DFT results

- RbTlCuAuI4 (space group C2): rev-vdW-DF2 volume per atom 38.8 Å3/atom
- BaB2HfO6 (space group R-3c): DFT-PBEsol volume per atom 12.9 Å3/atom [experiment: BaB2HfO6 (R3c): volume = 13.00 Å³/atom (295 K, diffraction)]
- Si5C (space group Imm2), at 1.5 GPa: PET-OMAD-S (machine-learned potential) volume per atom 16.0 Å3/atom
- HfGaS (space group P4/nmm): DFT-r2SCAN volume per atom 17.4 Å3/atom
- Pb5S2Se3 (space group R3m): DFT-PBEsol volume per atom 35.0 Å3/atom
- InAl2GaP3As (space group Amm2): DFT-PBEsol volume per atom 22.1 Å3/atom
- Hf3Pt2SSe9 (space group P3m1): r2SCAN+rVV10 volume per atom 23.6 Å3/atom
- SrMgO2 (space group P4/nmm): DFT-r2SCAN volume per atom 13.7 Å3/atom
- Ti4CN3 (space group Cmmm): r2SCAN+SOC volume per atom 9.6 Å3/atom
- Fr2Ga2As2O (space group C2/m): r2SCAN+D3(BJ) volume per atom 27.1 Å3/atom
- monoclinic aluminum niobate (space group C2/m): SOGGA volume per atom 11.7 Å3/atom
- VReP2 (space group P-3m1): DFT-PBEsol volume per atom 13.2 Å3/atom